ordered In0.2Ga0.8Sb in #8
functional: BLYP
calculated gap between filled and empty levels: 0.000 eV

ordered In0.5Ga0.5Se in #8, two-dimensional structure, 1L nanosheet
functional: PET-OMat-S+D3(BJ) (machine-learned potential)
cleavage energy: 0.30 J/m2

Sc6Se3Te4S2, two-dimensional structure
functional: GGA-PBE
remark: doubtful
electron affinity: 4.80 eV

RuO2 in P42/mnm
functional: GGA-PBEsol
volume: 10.3 Å³/atom
observed: volume 10.46 Å³/atom (diffraction)

ordered W0.75Mo0.25Te1.75Se0.25 in #6
functional: r²SCAN
remark: doubtful: it includes the strain energy of another functional's geometry
energy of mixing from W3MoTe8 and W3MoSe8 in the Pm structure: 15.94 meV/atom

GeSb2Se4, Bi_Se center (next to 3 Ge) in a sheet, 1 in every 16 substituted
functional: GGA-PBEsol
remark: doubtful: the moment doesn't fit the electron count, so bands are partly filled on this k-mesh
calculated gap between filled and empty levels: 0.000 eV

Zr2PbSiO8 in #119
functional: SevenNet-l3i5 (machine-learned potential)
volume: 12.9 Å³/atom

SiAl2 in #164, (10-10) surface, 7.4 Å thick film
functional: PW91
work function: 4.16 eV